DFT results

crystal & space group & method & enthalpy of formation [eV per atom] & measured \\
\hline
nickel platinum sulfide (NiPtS$_2$) & P4$_2$/m, tetragonal & DFT-r2SCAN & -0.4 & - \\
As5 In7 S3 & R3m, rhombohedral & DFT-r2SCAN & -0.5 & - \\
osmium oxide (OsO$_2$) & P4$_2$/mnm, tetragonal & DFT-r2SCAN & -1.0 & formation enthalpy = -294.6 kJ/mol (tetragonal, 298 K) \\
mixed-valence perovskite CsAuCl$_3$ & - & r²SCAN+rVV10 & -1.3 & - \\
intermetallic K$_2$InGaSn$_4$ & I$\bar{4}$2d, tetragonal & DFT-r2SCAN & -0.3 & - \\
AgAsS2 & R-3 & r²SCAN+rVV10 & -0.2 & - \\
gallium aluminum nitride (GaAlN$_2$) & P3m1, trigonal & DFT-HSE06 & -1.0 & - \\
calcium silver gold oxide (Ca$_2$AgAuO$_4$) & Cmce, orthorhombic & DFT-r2SCAN & -1.8 & - \\
barium hafnium arsenide (Ba$_4$HfAs$_4$) & P$\bar{4}$3n, cubic & r²SCAN+rVV10 & -1.4 & - \\
cesium rhodium phosphide (CsRh$_2$P$_2$) & I4/mmm, tetragonal & DFT-r2SCAN & -0.9 & - \\
B1 Co1 O3 & R$\bar{3}$c, rhombohedral & DFT-HSE06 & -1.8 & - \\
lanthanum osmium oxide (La$_4$Os$_6$O$_{19}$) & I23, cubic & DFT-r2SCAN & -2.1 & - \\
intermetallic Ag$_3$Hg & Pm$\bar{3}$m, cubic & DFT-r2SCAN & 0.0 & - \\
As2O5 & Pnma & DFT-HSE06 & -1.1 & As2O5 (amorphous): formation enthalpy = -925 kJ/mol (298.15 K) \\
Hg1 K2 Si1 Te6 Zn2 & C2/c, monoclinic & DFT-r2SCAN & -0.6 & - \\
PbSb2O6-type CaSb$_2$O$_6$ & P$\bar{3}$1m, trigonal & DFT-r2SCAN & -2.1 & - \\
intermetallic Gd$_2$Ir$_3$Zn & R$\bar{3}$m, rhombohedral & DFT-r2SCAN & -0.7 & - \\
La1 Na2 S4 Sb1 & C2, monoclinic & r²SCAN+rVV10 & -1.5 & - \\
As2 Hg1 O6 & P$\bar{3}$1m, trigonal & r²SCANh & -1.1 & - \\
L12 ScAl$_3$ & - & DFT-r2SCAN & -0.5 & formation enthalpy = -174 kJ/mol (L12 ordered cubic, 300 K) \\
GeSiC2 & Pmc21 & DFT-r2SCAN & 0.0 & - \\
nickel tantalum oxide (NiTa$_2$O$_6$) & Pbcn, orthorhombic & r²SCAN+U & -2.8 & - \\
copper molybdenum oxide (CuMoO$_4$) & P2$_1$/c, monoclinic & r²SCAN+U & -1.5 & CuMoO4 (P-1): formation enthalpy = -225 kcal/mol, or -1.63 eV/atom (298 K) \\
Na3Cu7O5 & P-62c & r²SCAN+U & -0.9 & - \\